Simulation summary

SnSSe (P-3m1); r²SCAN+rVV10; volume 24.6 Å³ per atom
TiCoNiSi₃ (R3m), -1% (0001) biaxial strain; PET-OMat-S (machine-learned potential); volume 13.6 Å³ per atom
PdSb₂ (C2/c), -2.4% (001) biaxial strain; DFT-PBEsol; volume 24.1 Å³ per atom [measured: unstrained PdSb2 (Pa-3): volume 22.45 Å³/atom (diffraction)]
In5P3As2 (I-4m2); DFT-PBE; volume 27.7 Å³ per atom
B1 CaSe, ε_[111] = -1.2%, uniaxial; DFT-PBEsol; volume 25.2 Å³ per atom
Ti₄Al₂CN (P-3m1), ε_[1-100] = -1.5%, uniaxial; DFT-PBEsol; volume 13.1 Å³ per atom
Ga₄Se₃S (P3m1), +1% (0001) biaxial strain; PBE+D3(BJ); volume 24.1 Å³ per atom
ScPb₂NbO₆ (Pmm2), ε_[010] = +0.5%, uniaxial; MACE-MPA-0+D3(BJ) (machine-learned potential); volume 14.1 Å³ per atom
AuPtCd₂Pb₂ (F222); SevenNet-l3i5 (machine-learned potential); volume 24.1 Å³ per atom
SnSi₃Ge₄ (R3m), -2.4% (10-10) biaxial strain; DFT (LDA); volume 21.7 Å³ per atom
Rb₂Co₂Nb₄O₁₃ (C2/m); PBE+U; volume 14.8 Å³ per atom
WTiO₄ (Cmmm), ε_[010] = +1%, uniaxial; PET-MAD-S 1.6 (machine-learned potential); volume 10.9 Å³ per atom